Task: estimate the DFT-LDA result for In4TeSeS2 (space group Pm) (remark: doubtful: it includes the strain energy of another functional's geometry).
Answer: formation energy -0.49 eV atom⁻¹

Task: estimate the PBE+D3(BJ) result for a 2D sheet of Mo2S3Se (space group C2/m) (1-layer).
Answer: formation energy -0.84 eV atom⁻¹

Q: What does DFT (PBEsol) give for LiAgTa2Te6 (space group C2/m)?
A: The formation energy is -0.36 eV atom⁻¹.

Q: What does DFT-LDA give for a sheet of ZrTiS6 (space group Pm) (1 layer) (remark: doubtful: it includes the strain energy of another functional's geometry)?
A: The formation energy is -1.26 eV atom⁻¹.

In experiments on ZrO2 (monoclinic, P21/c), the formation enthalpy is -3.73 eV/atom (298 K).
Q: What does revPBE give for ZrO2 (space group Pca21) (remark: doubtful: it includes the strain energy of another functional's geometry)?
A: The formation energy is -3.32 eV atom⁻¹.

As measured, Al2SiO5 (Pnnm) has a formation enthalpy of -3.358 eV/atom (298 K, NIST-JANAF thermochemical tables).
Q: What does MACE-MPA-0 (machine-learned potential) give for Al2SiO5 (space group Pnnm)?
A: The formation energy is -3.11 eV atom⁻¹.

Task: estimate the DFT (PBEsol) result for HfTi2Nb3CN5 (space group Cm).
Answer: formation energy -1.45 eV atom⁻¹

Q: What does DFT (PBE) give for Ge3Sn3P8 (space group P-6)?
A: The formation energy is 0.11 eV atom⁻¹.

Task: estimate the SevenNet-0 (machine-learned potential) result for HfTiGe2O8 (space group Pm).
Answer: formation energy -2.42 eV atom⁻¹

Q: What does PET-OMat-S (machine-learned potential) give for Cd2Al3CrS8 (space group R-3m)?
A: The formation energy is -0.90 eV atom⁻¹.

Q: What does PET-MAD-S 1.6 (machine-learned potential) give for CaCdF4 (space group P4/mmm)?
A: The formation energy is -3.40 eV atom⁻¹.

Experiment gives NbSi2 (P6222) a formation enthalpy of -32.1 kcal/mol (298 K).
Task: estimate the DFT (PBE) result for C40 niobium disilicide (space group P6222).
Answer: formation energy -0.56 eV atom⁻¹